Simulation summary

hafnium niobium carbide HfNbC [Fmmm, #69] by PET-OMat-S (machine-learned potential) (remark: without LO-TO splitting) -> highest-frequency Γ mode without LO–TO splitting 433 cm⁻¹
Y2BiSbSe6 [Pm], on the lattice of Y2BiSbS6 by DD-RSH-CAM+SOC -> calculated lowest direct bandgap 0.893 eV
1T-NbTe<sub>2</sub>, ε_[1-100] = -1%, uniaxial by HSE06+D3(BJ) (remark: without LO-TO splitting) -> highest-frequency Γ mode without LO–TO splitting 284 cm⁻¹ [measured: unstrained NbTe2 (monoclinic distorted 1T, C2/m): highest zone-centre phonon = 254.1 cm⁻¹ (Raman spectroscopy)]
V4C3 [C2/m] by DFT-HSE06 -> lowest ω<sub>opt</sub>(Γ) (< 0 if imaginary) 224.9 cm⁻¹
As1 B4 N2 P1 [P3m1, #156], under 6 GPa by GFN1-xTB (tight binding) -> lowest ω<sub>opt</sub>(Γ) (< 0 if imaginary) 129.2 cm⁻¹
titanium molybdenum copper germanide TiMoCu<sub>2</sub>Ge<sub>4</sub> [P4mm, #99] by DFT-HSE06 -> calculated VBM–CBM gap 0.00 eV
Hf4RhPd [P4/mmm] by r2SCAN+SOC -> V/N 18.9 Å3/atom
SnS [Fm-3m], on the lattice of ZnS by DFT-HSE06 -> calculated VBM–CBM gap 0.00 eV [measured: unstrained SnS (Pnma): band gap = 1.06 eV (single crystal, 300 K, indirect, XPS and IPES)]